Computed values

With PBE0, we obtain for Ba2TiGe2O8 in Cmm2 (remark: of the electrons alone, at long wavelengths) an optical refractive index of 1.76 and a birefringence δ of 0.0161.

Calculations on TbMnO₃ in Pnma with PBEsol+U (remark: of the electrons alone, at long wavelengths, on the crystal relaxed again in that, with a U of 3.9 eV on Mn) yield an optical refractive index of 2.55 and a birefringence δ of 0.138.

With r2SCAN with independent particles and G0W0's gap, at 589 nm, we obtain for zinc-blende ZnS in F-43m (on the r2SCAN structure) an optical refractive index of 2.32 and a birefringence δ of 0.000. Experiment gives it a refractive index of 2.35 (sphalerite, at 589 nm). Experiment gives ZnS (wurtzite, P63mc) a size of the birefringence of 0.004 (single crystal, at 1400 nm).

With PBEsol, we obtain for Ni₃(BO₃)₂ in Pnnm (remark: of the electrons alone, at long wavelengths) an optical refractive index of 2.73 and a birefringence δ of 0.195.

Calculations on rock-salt NaBr in Fm-3m with RPBE (remark: of the electrons alone, at long wavelengths) yield an optical refractive index of 1.64 and a birefringence δ of 0.000. As measured, it has a refractive index of 1.641 (NaCl type, at 589 nm, 291 K).

With PBE0, we obtain for Li₂MoO₄ in R3̄ (remark: of the electrons alone, at long wavelengths) an optical refractive index of 1.63 and a birefringence δ of 0.00664.

With BLYP, we obtain for mullite-type BiMn₂O₅ (remark: of the electrons alone, at long wavelengths) an optical refractive index of 3.12 and a birefringence δ of 0.140.

With PBE+D3, we obtain for KTP-type RbTiO(AsO₄) (remark: of the electrons alone, at long wavelengths) an optical refractive index of 1.97 and a birefringence δ of 0.119. Measurements on it find a refractive index of 1.804 (orthorhombic, single crystal, at 1064 nm, least principal value) and a size of the birefringence of 0.0782 (at 1064 nm).

With HSE06, we obtain for monoclinic Bi₃FeMo₂O₁₂ (at the r2SCAN+rVV10 geometry) (remark: on the structure from r²SCAN+rVV10, of the electrons alone, at long wavelengths) an optical refractive index of 2.28 and a birefringence δ of 0.0967.

Calculations on SrGa₂O₄ in P2₁/c with PBE (remark: of the electrons alone, at long wavelengths) yield an optical refractive index of 1.85 and a birefringence δ of 0.0457.

Calculations on BiSbTeSe₂ in R3m with BLYP (remark: it relaxed far from the starting structure; of the electrons alone, at long wavelengths) yield an optical refractive index of 3.33 and a birefringence δ of 2.31.

Calculations on zabuyelite (Li₂CO₃) in C2/c with PBEsol (remark: of the electrons alone, at long wavelengths) yield an optical refractive index of 1.56 and a birefringence δ of 0.156. Experimentally, it has a refractive index of 1.43 (monoclinic, at 589 nm, lower of two listed values).

Calculations on LiH in Fm3̄m with PBE+D3 (remark: of the electrons alone, at long wavelengths) yield an optical refractive index of 2.14 and a birefringence δ of 0.000. When it is measured, the refractive index is 1.9 (prism indices at 436-589 nm extrapolated to infinite wavelength).

With PBEsol, we obtain for Bi4O3(BO3)2 in P21/c (remark: of the electrons alone, at long wavelengths) an optical refractive index of 2.36 and a birefringence δ of 0.0430.

Calculations on K₂Mo₂O₇ in P1̄ with r2SCANh (remark: of the electrons alone, at long wavelengths) yield an optical refractive index of 1.74 and a birefringence δ of 0.199.

Calculations on KF in Fm3̄m (at the r2SCAN geometry) with r2SCAN with independent particles and G0W0's gap, at 589 nm yield an optical refractive index of 1.36 and a birefringence δ of 0.000. When KF (Fm-3m) is measured, the refractive index is 1.363 (cubic, at 589 nm, 298 K).